DFT results

Calculations on alpha-Sr2VO4 [I4/mmm] (-0.5% biaxial strain in the (100) plane) with PBEsol+DMFT yield a calculated band gap E$_g$ of 0.00 eV. As measured, Sr2VO4 (I4/mmm) has a band gap of 0.2 eV (film, optical conductivity).

With HSE06, we obtain for intermetallic MnFe$_6$ [C2/m, monoclinic] (remark: not the ground state; doubtful: it relaxed to a cell whose proportions differ from the given one's by over 8%) a calculated band gap E$_g$ of 0.00 eV.

With r2SCAN+D3(BJ), we obtain for C2H7N3O2 [P-1] a calculated band gap E$_g$ of 4.01 eV.

With HSE12s, we obtain for intermetallic Ni$_2$Co$_3$Pd$_2$ [C2/m, monoclinic] a calculated band gap E$_g$ of 0.00 eV.

Calculations on Cd$_5$MgS$_3$Te$_3$ [P3m1, trigonal] with HSE06 yield a calculated band gap E$_g$ of 0.97 eV.

Calculations on niobium sulfide (Nb$_5$S$_2$) [I4/mmm, tetragonal] with HISS yield a calculated band gap E$_g$ of 0.00 eV.

With HSE06, we obtain for ruthenium titanium tantalum oxide (RuTiTaO$_6$) [P4$_2$nm, tetragonal] (-1.5% biaxial strain in the (001) plane) a calculated band gap E$_g$ of 1.69 eV.

With MS2, we obtain for antiperovskite Na$_3$SeH a calculated band gap E$_g$ of 3.49 eV.